DFT results

formula  symmetry  lab value  method  remark  result
Heusler AlHfNi2  -  -  GGA-PBE  -  spin magnetic moment μ_S on the nickel atom 0.00 μB
CdCl2-type nickel chloride  R-3m  ordered moment 2.11 μB (CdCl2 type, for Ni)  vdW-DF3-opt2  -  spin magnetic moment μ_S on the nickel atom 1.44 μB
pyrite-type NiSe2  Pa-3  -  GGA-PBEsol  -  spin magnetic moment μ_S on the nickel atom 0.00 μB
kotoite-type nickel orthoborate  -  -  revPBE+D3  D3 may have made this false  spin magnetic moment μ_S on the nickel atom 1.56 μB
L21-AlTiNi2  -  -  rVV10  -  spin magnetic moment μ_S on the nickel atom 0.00 μB
Ni13Nd3B2  P6/mmm  -  r²SCAN  4f moments left out  spin magnetic moment μ_S on the nickel atom 0.49 μB
L21 InTiNi2  -  -  BEEF-vdW  -  spin magnetic moment μ_S on the nickel atom 0.00 μB; spin magnetic moment μ_S on the titanium atom 0.00 μB
6H-B phase of NiBa3Sb2O9  -  -  PBE+D3  -  spin magnetic moment μ_S on the nickel atom 1.46 μB
1T-nickel ditelluride  -  -  LAK  -  spin magnetic moment μ_S on the nickel atom 0.00 μB
nickel phosphorus trisulfide  C2/m  ordered moment 1.05 μB (monoclinic layered honeycomb, for Ni, quoted from earlier experiment)  r²SCAN-L  -  spin magnetic moment μ_S on the nickel atom 1.34 μB
nickel sulfate  Cmcm  ordered moment 2.1 μB (orthorhombic, for Ni, 4.2 K)  DFT-LDA  -  spin magnetic moment μ_S on the nickel atom 1.49 μB
barium nickel tantalate  P-3m1  -  RPBE  -  spin magnetic moment μ_S on the nickel atom 1.62 μB